DFT results

CsCl-type LaMg, +1% biaxial strain in the (110) plane
functional: PBE
atomic volume: 32 A^3/atom
observed: unstrained LaMg (Pm-3m): volume 31.05 Å³/atom (diffraction)

zinc-blende InP (space group F-43m), +1% biaxial strain in the (001) plane
functional: PBE+D4
atomic volume: 26 A^3/atom
observed: unstrained InP (F-43m): volume 25.03 Å³/atom (diffraction)

AuAg₂I₃ (space group Cmcm, no. 63)
functional: SevenNet-0 (machine-learned potential)
remark: doubtful: it relaxed to a cell whose proportions differ from the given one's by over 8%
atomic volume: 31 A^3/atom

PtNi₃Ge₄ (space group P4/mmm, no. 123), at 10 GPa
functional: PBEsol
atomic volume: 13 A^3/atom

ZrTiO₄ (space group P4̄m2, no. 115)
functional: SevenNet-l3i5 (machine-learned potential)
atomic volume: 11 A^3/atom

zincblende GaSb
functional: LAK
atomic volume: 31 A^3/atom

GdS (space group Fm3̄m, no. 225), +1.5% biaxial strain in the (11-20) plane
functional: PBEsol
atomic volume: 21 A^3/atom

Ni₂OSe (space group R3̄m, no. 166)
functional: SevenNet-l3i5 (machine-learned potential)
atomic volume: 13 A^3/atom

romarchite (SnO), -1.5% biaxial strain in the (001) plane
functional: PBE+D3(BJ)
atomic volume: 17 A^3/atom
observed: unstrained SnO (P4/nmm): volume 17.46 Å³/atom (diffraction)

beta-LiGaO₂
functional: SevenNet-0+D3(BJ) (machine-learned potential)
atomic volume: 11 A^3/atom
observed: volume 10.75 Å³/atom (diffraction)

Ba3Zr2SnO9 (space group P-3m1)
functional: SevenNet-l3i5 (machine-learned potential)
atomic volume: 15 A^3/atom

GaAl₃O₆ (space group Cm, no. 8), +1% uniaxial strain along [100]
functional: PET-MAD-S 1.6+D3(BJ) (machine-learned potential)
atomic volume: 10 A^3/atom

Li₅VP₂O₉ (space group I4/mcm, no. 140), -0.5% biaxial strain in the (100) plane
functional: MACE-MPA-0 (machine-learned potential)
atomic volume: 10 A^3/atom

MgZnO₂ (space group Cm, no. 8)
functional: PBE
atomic volume: 12 A^3/atom

PtFe (space group Pm3̄m, no. 221)
functional: r2SCAN
remark: not the ground state
atomic volume: 14 A^3/atom
observed: PtFe (P4/mmm): volume 13.80 Å³/atom (diffraction)

MoGe (space group P6/mmm, no. 191)
functional: PBE
atomic volume: 18 A^3/atom

In₄As₃Sb (space group Cm, no. 8), -0.8% uniaxial strain along [100]
functional: PBEsol
atomic volume: 30 A^3/atom

GeHfO₄ (space group Cmmm, no. 65)
functional: PBE
atomic volume: 11 A^3/atom
observed: GeHfO4 (I41/a): volume 10.34 Å³/atom (diffraction)

NbZrGe₂O₈ (space group P4̄m2, no. 115), at 4.5 GPa
functional: PBEsol
atomic volume: 10 A^3/atom

B20 FeSi, at 2 GPa
functional: LDA
atomic volume: 10 A^3/atom

GeS (space group R3m, no. 160), +0.75% biaxial strain in the (0001) plane
functional: PBE
atomic volume: 21 A^3/atom
observed: unstrained GeS (Pnma): volume 20.54 Å³/atom (diffraction)

TiPd₅ (space group F4̄3m, no. 216)
functional: PBEsol
atomic volume: 15 A^3/atom

Ni₆In₂BiSb (space group Pmm2, no. 25)
functional: PET-OMat-S (machine-learned potential)
atomic volume: 16 A^3/atom

Ni₄AuCuSn₂ (space group R3̄m, no. 166)
functional: PW91
atomic volume: 14 A^3/atom

FePd (space group Pm3̄m, no. 221), at 1.5 GPa
functional: PET-OMat-S (machine-learned potential)
remark: not the ground state
atomic volume: 14 A^3/atom

Fe₂Co₃Ni₃ (space group P4mm, no. 99)
functional: PBE
atomic volume: 11 A^3/atom

TaSbO5 (space group I4mm)
functional: PET-OMat-S+D3(BJ) (machine-learned potential)
atomic volume: 19 A^3/atom

3C-AlN
functional: r2SCAN
atomic volume: 10 A^3/atom
observed: AlN (P63mc): volume 10.43 Å³/atom (diffraction)

BaSrTi₂O₆ (space group Cm, no. 8)
functional: rigid-ion Morse (force field)
remark: doubtful
atomic volume: 12 A^3/atom

HfWC (space group Pnma, no. 62)
functional: PBE
atomic volume: 14 A^3/atom

4H-SiC, started as P63mc (form 1)
functional: revTPSS
atomic volume: 10 A^3/atom
observed: SiC (27-layer polytype, R3m): volume 10.34 Å³/atom (diffraction)

SnGe₂Si₃N₈ (space group C2/m, no. 12), +3.6% uniaxial strain along [100]
functional: PBEsol
atomic volume: 10 A^3/atom